Computed values

| compound | symmetry | case | functional | result | lab value |
|---|---|---|---|---|---|
| cinnabar-type CdTe | No. 152 | Pb at the Cd position (PbCd), sublattice concentration 1/12 | r2SCAN0 | calculated largest gap near E_F 1.867 eV; calculated energy gap between occupied and unoccupied states 1.867 eV | undoped CdTe (phase not stated): band gap 1.5 eV (rounded value) |
| YCuW2O8 | P2/c | Mn substituting for Cu, 1 in 4 | r2SCAN+rVV10 | calculated largest gap near E_F 0.926 eV; calculated energy gap between occupied and unoccupied states 0.000 eV | - |
| Mg₂GeO₄ | No. 74 | Ga at the Ge position (GaGe), sublattice concentration 1/4 | r²SCAN | calculated largest gap near E_F 3.751 eV; calculated energy gap between occupied and unoccupied states 0.000 eV | Mg2GeO4 (spinel, Fd-3m): optical gap 5.1 eV (film, spectroscopic ellipsometry) |
| Ga₂Sc₂GeO₈ | No. 12 | - | r2SCAN+rVV10 | calculated largest gap near E_F 3.725 eV; calculated energy gap between occupied and unoccupied states 3.725 eV | - |
| V₂O₅ (vanadium oxide) | No. 9 | - | optB86b-vdW+U | calculated largest gap near E_F 2.029 eV; calculated energy gap between occupied and unoccupied states 2.029 eV | V2O5 (Pmmn): band gap 2.3 eV |
| Sr₃Ba₃As₄P₂ | No. 189 | - | HSE | calculated largest gap near E_F 0.956 eV; calculated energy gap between occupied and unoccupied states 0.956 eV | - |
| Sr₄NiO₆ (strontium nickel oxide) | No. 167 | neutral Sr vacancy defect (VSr) (6-fold site), 44-site supercell | r²SCAN | calculated largest gap near E_F 1.468 eV; calculated energy gap between occupied and unoccupied states 0.000 eV | - |
| Se₂S | No. 4 | Sb at the Se position (SbSe) (site 2 of 2), sublattice concentration 1/24 | PBE0 | calculated largest gap near E_F 1.862 eV; calculated energy gap between occupied and unoccupied states 1.862 eV; cell spin magnetic moment 1 μ_B; highest spin moment of any atom 0.310 μ_B | - |
| Cs₃GeF₇ | No. 127 | Sb at the Ge position (SbGe), sublattice concentration 1/4 | r2SCAN+D3(BJ) | calculated largest gap near E_F 2.697 eV; calculated energy gap between occupied and unoccupied states 0.766 eV | - |
| trirutile Ta₂ZnO₆ | - | - | RS-DDH | calculated largest gap near E_F 4.835 eV; calculated energy gap between occupied and unoccupied states 4.835 eV | Ta2ZnO6 (Pbcn): band gap 4.36 eV |
| BaSrGa₄O₈ (barium strontium gallium oxide) | No. 44 | Zn at the Ga position (ZnGa), sublattice concentration 1/8 | r²SCAN | calculated largest gap near E_F 3.296 eV; calculated energy gap between occupied and unoccupied states 0.272 eV | - |
| Sr₄IrO₆ (strontium iridium oxide) | No. 167 | P at the O position (PO), sublattice concentration 1/24 | GGA-PBEsol | calculated largest gap near E_F 1.283 eV; calculated energy gap between occupied and unoccupied states 0.000 eV | - |
| Ge₃Si | No. 12 | Al at the Ge position (AlGe) (site 2 of 6), 4.17% Al-doped | r²SCAN | calculated largest gap near E_F 0.463 eV; calculated energy gap between occupied and unoccupied states 0.000 eV | - |
| Bi₂AgSe₃Cl | No. 11 | I at the Cl position (ICl), sublattice concentration 1/4 | DD-RSH-CAM | calculated largest gap near E_F 1.179 eV; calculated energy gap between occupied and unoccupied states 1.179 eV | - |
| Ca₂AlBiO₆ (calcium aluminum bismuth oxide) | No. 14 | Sb at the Bi position (SbBi), sublattice concentration 1/4 | HSE | calculated largest gap near E_F 3.383 eV; calculated energy gap between occupied and unoccupied states 3.383 eV | - |
| BaMoO4 | I41/amd | S substituting for O, 1 in 32 | HSE | calculated largest gap near E_F 4.301 eV; calculated energy gap between occupied and unoccupied states 4.301 eV | undoped BaMoO4 (I41/a): band gap 4.43 eV (Urbach fit of absorption edge) |